Simulation summary

Cu3PSe4 [P-43m] / HSE06 / calculated E_gap: 0.00 eV [measured: Cu3PSe4 (Pmn21): band gap = 1.35 eV (optical band gap)]
AgTaCl6 [R-3], +1.5% biaxial strain in the (0001) plane / PET-OMAD-S+D3(BJ) (machine-learned potential) (remark: without LO-TO splitting) / ω_max(Γ): 372 cm-1
HfNb3S6Te2 [P3m1] / rVV10 (remark: without LO-TO splitting) / ω_max(Γ): 365 cm-1
ZnGaSnBi2Sb [Imm2] / r2SCAN+SOC / V/N: 33.0 Å3/atom
rubidium zinc phosphide RbZnP [P-6m2] / PET-OMat-S (machine-learned potential) / compression modulus: 35 GPa
indium selenide InSe [C2/m], -4.5% [001] uniaxial strain, lateral dimensions fixed / r2SCAN+D3(BJ) (remark: doubtful: it relaxed to a cell whose proportions differ from the given one's by over 8%) / energy difference ΔE with respect to the unstrained lattice: 5.198 meV/atom / uniaxial tensile stress (negative in compression): -1.431 GPa
magnesium cadmium telluride MgCd2Te3 [Cmc21], -2.25% [001] uniaxial strain, lateral dimensions fixed / r2SCAN / lowest Γ-point phonon frequency excluding acoustic modes (imaginary reported as negative): 28.83 cm-1 / relative permittivity ε_r (electronic contribution, averaged over directions): 6.338 / directionally averaged long-wavelength refractive index: 2.518
NaLiSn2Br6 [R3] / HISS+SOC / Debye temperature from elastic constants: 108.5 K
strontium zirconium oxide Sr6ZrO8 [Fm-3m] / rigid-ion Morse (force field) / compression modulus: 71 GPa
aluminum antimonide AlSb [F-43m], -3% strain applied along the [111] axis / revPBE0 / calculated E_gap: 2.13 eV [measured: unstrained AlSb (zincblende, F-43m): band gap = 1.6 eV (0 K)]
francium indium oxide FrInO2 [I-42d] / r2SCAN (remark: without LO-TO splitting) / ω_max(Γ): 687 cm-1
Mg8SnGe3 [Pm-3m] / WC (remark: doubtful: it includes the strain energy of another functional's geometry) / enthalpy of mixing ΔH_mix from the Fm-3m end members Mg2Ge and Mg2Sn: 11.80 meV/atom
intermetallic Sc2HfGa [P4/mmm] / SG4 / calculated E_gap: 0.00 eV
intermetallic IrPd3In4 [P4/mmm] / r2SCAN+SOC / N(E) within ~0.2 eV of E_F: 0.289 states/eV per atom
ferroelectric LiNbO3 [R3c], (11-20) biaxial strain, ε = -1% / HSE06 / V/N: 10.4 Å3/atom [measured: unstrained LiNbO3 (R3c): volume = 10.61 Å³/atom (293 K, diffraction)]
RbKTl2Cl4 [P2/m] / r2SCAN+SOC / V/N: 33.4 Å3/atom
cadmium tin zinc telluride CdSnZn2Te4 [I-4], +0.75% strain applied along the [001] axis / r2SCAN / energy difference ΔE with respect to the unstrained lattice: 0.102 meV/atom / uniaxial tensile stress (negative in compression): 0.130 GPa
HfSiC2 [P3m1], +1% [0001] uniaxial strain, lateral dimensions fixed / MN12-SX / calculated direct band gap: 2.083 eV
intermetallic YAu4In [Cmmm] / HSE03 / N(E) within ~0.2 eV of E_F: 0.308 states/eV per atom
Zn2Cd2SeS3 [P1] / r2SCAN / V/N: 22.3 Å3/atom
hafnium iridium antimonide HfIrSb [F-43m], lattice parameters set to TiIrSb values / PBEsol / lowest Γ-point phonon frequency excluding acoustic modes (imaginary reported as negative): 190.0 cm-1
BaScPdCd [R3m] / PBEsol / formation enthalpy: -0.37 eV per atom
GaAsS4 [I-4] / r2SCAN+D4 / CBM effective mass: 0.76 m_0
AuGeAs2 [C2/m], +1.5% biaxial strain in the (010) plane / PBEsol / V/N: 19.8 Å3/atom